Simulation summary

| formula | space group | case | method | remark | result | measured |
|---|---|---|---|---|---|---|
| monoclinic LaSi4Ge | Cm | - | DFT (PBEsol) | - | formation energy -0.27 eV/atom | - |
| tetragonal HfZr2TiO8 | P-42m | biaxially strained by +0.5% in the (100) plane | HSE06 hybrid DFT | - | calculated band gap 5.11 eV | - |
| monoclinic Ca2CdIBr5 | Cm | [010] axis strained uniaxially by -1.2% | vdW-DF-C09 | - | volume 30.0 Å³/atom | - |
| LaNbO4 | I41/a | - | HSE06 hybrid DFT | - | calculated band gap 5.77 eV | LaNbO4 (monoclinic fergusonite, C2/c): band gap = 4.35 eV (powder, UV-vis diffuse reflectance) |
| tetragonal ZrAgGa2 | P4/mmm | - | MACE-MPA-0 (machine-learned potential) | - | volume 18.0 Å³/atom | - |
| tetragonal Pd3Au | I4/mmm | P = 8 GPa | r2SCAN meta-GGA | - | lowest optical phonon at the zone centre (negative if imaginary) 133.1 cm⁻¹ | - |
| tetragonal Fe6PbSi | P4/mmm | - | SOGGA11 | - | volume 13.3 Å³/atom | - |
| trigonal In2PBi | P3m1 | - | PET-MAD-S 1.6 (machine-learned potential) | - | volume 31.6 Å³/atom | - |
| MgCd3S2Se2 | R-3m | - | HSE06 hybrid DFT | - | calculated band gap 0.85 eV | - |
| monoclinic BaTiP2 | C2/m | - | r2SCAN meta-GGA | - | volume 22.8 Å³/atom | - |
| cubic V4Co4Si3Ge | P-43m | - | DFT (PBEsol) | doubtful | hole mass (harmonic mean over directions) 0.683 m_e | - |
| Pb7Se6Te | R3m | - | DFT (PBEsol) | - | hole mass (harmonic mean over directions) 0.565 m_e | - |
| cubic MgZrIrCo | F-43m | biaxially strained by +1.5% in the (110) plane | HSE06 hybrid DFT | - | volume 15.7 Å³/atom | - |
| trigonal TiNb2Si2C5 | P3m1 | - | AM05 | - | volume 12.3 Å³/atom | - |
| cubic AlPd3 | Pm-3m | - | PET-OMat-S (machine-learned potential) | - | lowest optical phonon at the zone centre (negative if imaginary) 113.2 cm⁻¹ | - |
| rhombohedral P4Se3 | R-3m | - | EV93 | - | density of states within about 0.2 eV of the Fermi level 0.089 states/eV per atom | - |